Calculated properties

| Formula | Symmetry | System | lab value | Functional | Bulk modulus [GPa] |
|---|---|---|---|---|---|
| Al<sub>3</sub>InSb<sub>2</sub>As<sub>2</sub> | #5 | - | - | PET-OMAD-S+D3(BJ) (machine-learned potential) | 59 |
| zincblende BP | #216 | - | bulk modulus = 173 GPa | r²SCAN+rVV10 | 173 |
| BiAsSTe2 | R3m | - | - | PBE+D3(BJ) | 41 |
| cubic ZrO2 | Fm-3m | - | ZrO2 (cubic, Fm-3m): bulk modulus = 239 GPa (film, nanostructure, nanocrystalline, 5-10 nm grains, stabilizer-free, derived from indentation, nanoindentation) | AM05 | 251 |
| NbTiCN | #123 | - | - | GGA-PBEsol | 307 |
| Al<sub>2</sub>GaAs<sub>2</sub>P | #156 | - | - | PET-OMAD-S (machine-learned potential) | 71 |
| AlGa<sub>2</sub>P<sub>2</sub>Sb | #156 | - | - | PET-OMat-S (machine-learned potential) | 62 |
| RhMg | Pm-3m | on the lattice of RhAl | - | r²SCAN | 208 |
| fcc Ni | - | - | bulk modulus = 190 GPa (fcc) | GGA-PBE | 197 |
| PdPtNi<sub>2</sub> | #47 | - | - | SevenNet-0 (machine-learned potential) | 217 |
| rhombohedral GeSe | - | - | GeSe (Pnma): bulk modulus = 37.9 GPa | GGA-PBE | 35 |
| In<sub>5</sub>NAs<sub>4</sub> | #8 | - | - | SevenNet-l3i5 (machine-learned potential) | 51 |